Calculated properties

Formula  Space group  Case  Theory  Theoretical electronic band gap [eV]  experimental value
ordered Sn0.5Ge0.5O2  No. 65  -  DFT-HSE06  3.23  -
In5GaTe2Se4  -  nanosheet  HSE06@PBE  1.80  -
Cu3Se2  P-421m  (100) surface, 12.5 Å film  DFT-PBEsol  0.00  -
ZrSb  -  (001) film, about 8 Å thick, with As for the outermost Sb  DFT-PBEsol  0.00  -
Si2GeO6  No. 21  -  WC  4.73  -
galena (lead monosulfide)  No. 225  (001) surface plane, 14.8 Å film  HSE06@PBE  1.23  bulk PbS (NaCl type, Fm-3m): band gap = 0.42 eV (300 K, direct)
rutile GeO2  P42/mnm  (101) surface, 9.7 Å film  HSE06@PBE  3.68  bulk GeO2 (rutile, P42/mnm): band gap = 4.68 eV (10 K, optical absorption)
Cd2In2AlGaO8  R3m  -  DFT-HSE06  2.44  -